{"formula": "SnCu2PbCaTe4", "sg": "F222, No. 22", "xc": "hybrid DFT (HSE06)", "calculated band gap [eV]": 0.40}
{"formula": "SnAl3LiSb2", "sg": "Imm2, No. 44", "xc": "HSEsol", "calculated band gap [eV]": 1.12}
{"formula": "Lu2HfS5", "sg": "Cmcm", "xc": "hybrid DFT (HSE06)", "calculated band gap [eV]": 2.75}
{"formula": "orthorhombic PdS2", "sg": "Pbca", "xc": "hybrid DFT (HSE06)", "calculated band gap [eV]": 0.86, "measured": "band gap = 0.7 eV"}
{"formula": "Ca3N2", "sg": "Ia-3", "xc": "hybrid DFT (HSE06)", "calculated band gap [eV]": 2.05, "measured": "band gap = 1.55 eV (α, anti-bixbyite)"}
{"formula": "InMgBr3", "sg": "Pnma, No. 62", "xc": "hybrid DFT (HSE06)", "calculated band gap [eV]": 2.45}
{"formula": "Sn2Sb", "sg": "R-3m", "xc": "DFT (r2SCAN)", "calculated band gap [eV]": 0.00}
{"formula": "Ti2LuLiO6", "sg": "Pnma, No. 62", "xc": "hybrid DFT (HSE06)", "calculated band gap [eV]": 4.61}
{"formula": "K2TeSe2", "sg": "Cmc2_1, No. 36", "xc": "DD-r2SCANH with spin-orbit coupling", "calculated band gap [eV]": 1.43}
{"formula": "AlTl2Ge3SiBO12", "sg": "I-4, No. 82", "xc": "hybrid DFT (HSE06)", "calculated band gap [eV]": 5.60}
{"formula": "ZnAg2SiTe4", "sg": "I-4, No. 82", "xc": "hybrid DFT (HSE06)", "calculated band gap [eV]": 1.52}
{"formula": "VBe2N3", "sg": "Cmc2_1, No. 36", "xc": "an optimally tuned hybrid", "calculated band gap [eV]": 2.85}
{"formula": "PdNiP4", "sg": "P-1, No. 2", "xc": "hybrid DFT (HSE06)", "calculated band gap [eV]": 0.85}
{"formula": "ScYH2O2", "sg": "I-42d, No. 122", "xc": "an optimally tuned hybrid with spin-orbit coupling", "calculated band gap [eV]": 5.63}
{"formula": "Rb8AuIn11", "sg": "P63/m", "xc": "DD-r2SCANH with r2SCAN's spin-orbit coupling", "calculated band gap [eV]": 1.06}
{"formula": "NiBe2O3", "sg": "P-4m2, No. 115", "xc": "DD-RSH-CAM", "calculated band gap [eV]": 6.41}